First-principles data

Within r2SCAN+D3(BJ), Zr3SSe5 [No. 156] (-1% biaxial strain in the (0001) plane) is found to have a lattice constant a of 3.731 Å, a cell parameter along the c axis of 18.43 Å, a crystallographic density Dx of 5.236 g/cm³, an average nearest-neighbor distance of 2.653 Å, a shortest center-to-vertex distance in the Zr coordination polyhedron of 2.561 Å and a maximum distance from Zr to its first-shell neighbors of 2.692 Å.
ZnMgO2 [No. 141] (at 2.5 GPa) was studied in r²SCAN, where its lattice constant a equals 4.209 Å, its cell parameter along the c axis equals 8.475 Å, its crystallographic density Dx equals 5.383 g/cm³, its average nearest-neighbor distance equals 2.085 Å, its shortest center-to-vertex distance in the Mg coordination polyhedron equals 2.079 Å and its maximum distance from Mg to its first-shell neighbors equals 2.105 Å.
Within r²SCAN, SrCaAg3In [Cm] is found to have a lattice constant a of 10.99 Å, a b of 4.898 Å, a cell parameter along the c axis of 7.665 Å, a crystallographic density Dx of 6.191 g/cm³, an average nearest-neighbor distance of 2.959 Å and a mean bond length at the Sr site for 16-fold coordination of 3.565 Å.
Ta6Te3S [Amm2] (-2% uniaxial strain along [010]) was studied in r2SCAN+D3(BJ), where its lattice constant a equals 4.842 Å, its b equals 4.729 Å, its cell parameter along the c axis equals 18.53 Å, its crystallographic density Dx equals 11.75 g/cm³, its average nearest-neighbor distance equals 2.725 Å and its shortest center-to-vertex distance in the S coordination polyhedron equals 2.552 Å.
SrS2 [I4/mcm] was studied in r²SCAN, where its lattice constant a equals 6.129 Å, its cell parameter along the c axis equals 7.686 Å, its crystallographic density Dx equals 3.491 g/cm³ and its average nearest-neighbor distance equals 2.437 Å. As measured, it has a = 6.095, c = 7.616 Å (cell quoted from ICSD entry 642).
ScLiTe2 [No. 166] was studied in r²SCAN, where its lattice constant a equals 4.165 Å, its cell parameter along the c axis equals 20.91 Å, its crystallographic density Dx equals 4.870 g/cm³ and its average nearest-neighbor distance equals 2.955 Å.
Pb2SnO4 [No. 1] (+1.5% biaxial strain in the (001) plane) was studied in r2SCAN+rVV10, where its lattice constant a equals 5.138 Å, its b equals 5.931 Å, its cell parameter along the c axis equals 8.275 Å, its crystallographic density Dx equals 7.917 g/cm³, its average nearest-neighbor distance equals 2.109 Å and its shortest center-to-vertex distance in the Pb coordination polyhedron equals 2.154 Å.
Mo2Sn3Sb [Fmm2] was studied in r²SCAN, where its lattice constant a equals 5.495 Å, its b equals 9.438 Å, its cell parameter along the c axis equals 9.595 Å, its crystallographic density Dx equals 8.941 g/cm³ and its average nearest-neighbor distance equals 2.842 Å.
Within r²SCAN, Ga3AlSc4 [No. 8] is found to have a lattice constant a of 7.257 Å, a b of 8.215 Å, a cell parameter along the c axis of 5.595 Å, a crystallographic density Dx of 4.376 g/cm³, an average nearest-neighbor distance of 2.722 Å and a lattice parameter β (conventional cell) of 108.8 °.
tungsten thiotetrachloride [No. 2] was studied in r2SCAN+D3(BJ), where its lattice constant a equals 6.067 Å, its b equals 6.922 Å, its cell parameter along the c axis equals 8.200 Å, its crystallographic density Dx equals 3.816 g/cm³, its average nearest-neighbor distance equals 2.227 Å and its shortest center-to-vertex distance in the S coordination polyhedron equals 2.082 Å. Measurements on it find a = 6.092 Å (single crystal, single-crystal X-ray diffraction, on the paper's own axes) and a density of 3.76 g/cm³ (single crystal, X-ray density, X-ray diffraction).
Within r²SCAN, AlBN2 [No. 115] is found to have a lattice constant a of 2.797 Å, a cell parameter along the c axis of 8.200 Å, a crystallographic density Dx of 3.406 g/cm³, an average nearest-neighbor distance of 1.713 Å, a shortest center-to-vertex distance in the N coordination polyhedron of 1.643 Å and a maximum distance from N to its first-shell neighbors of 1.836 Å.
Zn5BeSSe5 [No. 6] (at 1.5 GPa) was studied in r²SCAN, where its lattice constant a equals 6.731 Å, its b equals 3.889 Å, its cell parameter along the c axis equals 9.540 Å, its crystallographic density Dx equals 5.072 g/cm³, its average nearest-neighbor distance equals 2.332 Å and its shortest center-to-vertex distance in the Be coordination polyhedron equals 2.151 Å.
Al2InP2As [No. 44] was studied in r²SCAN, where its lattice constant a equals 4.000 Å, its b equals 12.06 Å, its cell parameter along the c axis equals 5.675 Å, its crystallographic density Dx equals 3.708 g/cm³ and its average nearest-neighbor distance equals 2.414 Å.
GaCo2Y2 [No. 71] was studied in r²SCAN, where its lattice constant a equals 4.065 Å, its b equals 5.363 Å, its cell parameter along the c axis equals 8.312 Å, its crystallographic density Dx equals 6.697 g/cm³, its average nearest-neighbor distance equals 2.567 Å and its mean bond length at the Ga site for 4-fold coordination equals 2.560 Å. In experiments on GaCo2Y2 (Immm), a = 4.105, b = 5.382, c = 8.457 Å (single-crystal and powder diffraction, on the paper's own axes).
Ti2Hf2CN [No. 6] was studied in r²SCAN, where its lattice constant a equals 5.173 Å, its b equals 3.196 Å, its cell parameter along the c axis equals 5.180 Å, its crystallographic density Dx equals 9.284 g/cm³, its average nearest-neighbor distance equals 2.153 Å and its lattice parameter β (conventional cell) equals 90.04 °.
Ni3Ti5 [No. 123] was studied in PBEsol, where its lattice constant a equals 2.956 Å, its cell parameter along the c axis equals 12.74 Å, its crystallographic density Dx equals 6.198 g/cm³ and its average nearest-neighbor distance equals 2.580 Å.
Li3Tl [Fm-3m] (at 3 GPa) was studied in r²SCAN, where its lattice constant a equals 6.427 Å, its crystallographic density Dx equals 5.635 g/cm³, its average nearest-neighbor distance equals 2.783 Å, its shortest center-to-vertex distance in the Tl coordination polyhedron equals 2.783 Å, its maximum distance from Tl to its first-shell neighbors equals 2.783 Å and its relative volume variation equals -9.369 %. Experiment gives Li3Tl (Fm-3m) at ambient pressure a = 6.671 Å (diffraction).
Within r²SCAN, PtCaH4 [No. 71] is found to have a lattice constant a of 3.928 Å, a b of 4.796 Å, a cell parameter along the c axis of 6.894 Å, a crystallographic density Dx of 6.117 g/cm³ and an average nearest-neighbor distance of 1.792 Å.
Within r²SCAN, Sn2ZnMgSb4 [No. 82] (at 4.5 GPa) is found to have a lattice constant a of 6.239 Å, a cell parameter along the c axis of 12.52 Å, a crystallographic density Dx of 5.550 g/cm³, an average nearest-neighbor distance of 2.642 Å and a ⟨dNN⟩ (Mg site, 4-fold coordination) of 2.712 Å.
Within r²SCAN, antiperovskite tetramanganese nitride [No. 221] (at 12 GPa) is found to have a lattice constant a of 3.843 Å, a crystallographic density Dx of 6.838 g/cm³, an average nearest-neighbor distance of 2.081 Å, a shortest center-to-vertex distance in the Mn coordination polyhedron of 1.922 Å, a maximum distance from Mn to its first-shell neighbors of 2.718 Å and a relative volume variation of -10.22 %. In experiments on Mn4N (Pm-3m) at ambient pressure, the density is 6.789 g/cm³ (X-ray density). In experiments on Mn4N (perovskite, Pm-3m) at ambient pressure, a = 3.857 Å.
Within r²SCAN, zirconium monosulfide [No. 129] is found to have a lattice constant a of 3.600 Å, a cell parameter along the c axis of 5.554 Å, a crystallographic density Dx of 5.687 g/cm³, an average nearest-neighbor distance of 2.622 Å, a shortest center-to-vertex distance in the S coordination polyhedron of 2.622 Å and a maximum distance from S to its first-shell neighbors of 2.865 Å. When it is measured, a = 3.55, c = 6.31 Å (diffraction).
Within r2SCAN+D3(BJ), Sn2ZrS5Se [No. 156] (-1.6% biaxial strain in the (0001) plane) is found to have a lattice constant a of 3.631 Å, a cell parameter along the c axis of 18.05 Å, a crystallographic density Dx of 4.574 g/cm³, an average nearest-neighbor distance of 2.570 Å, a shortest center-to-vertex distance in the Se coordination polyhedron of 2.655 Å and a maximum distance from Se to its first-shell neighbors of 2.655 Å.
Au3Nb4 [No. 191] was studied in r²SCAN, where its lattice constant a equals 5.314 Å, its cell parameter along the c axis equals 5.106 Å, its crystallographic density Dx equals 12.80 g/cm³, its average nearest-neighbor distance equals 2.663 Å and its average nearest-neighbor distance for niobium atoms equals 2.668 Å.
AuPtRuV [No. 47] was studied in r²SCAN (remark: doubtful), where its lattice constant a equals 3.813 Å, its b equals 3.869 Å, its cell parameter along the c axis equals 4.046 Å, its crystallographic density Dx equals 15.13 g/cm³ and its average nearest-neighbor distance equals 2.716 Å.